First-principles data

ordered Hg0.5Zn0.5Te in R3m, (0001) biaxial strain, ε = +1.2% / DFT (PBEsol) / computed bandgap energy: 0.00 eV
B1 SrTe, (001) biaxial strain, ε = -1.5% / HSE06@PBE / computed bandgap energy: 2.31 eV [experimental value: unstrained SrTe (Fm-3m): smallest direct gap 3.6 eV (optical spectroscopy)]
Nb3WSe8 in Imm2 / PBE+D3(BJ) / computed bandgap energy: 0.00 eV
SnSiO4 in Cmmm, -2% biaxial strain in the (001) plane / r²SCANh / computed bandgap energy: 4.18 eV
Na3AlCSe in Ima2, (001) biaxial strain, ε = +2% / HSE06@PBE / computed bandgap energy: 1.17 eV
Nb2CSb MAX phase / SCAN / computed bandgap energy: 0.00 eV
Ge5SnSiC5 in Pm, under uniaxial strain of -1% in the [010] direction / DFT (PBEsol) / computed bandgap energy: 0.00 eV
Sn2GeSeTe2 in P-3m1, (10-10) biaxial strain, ε = -1.5% / SCAN / computed bandgap energy: 0.00 eV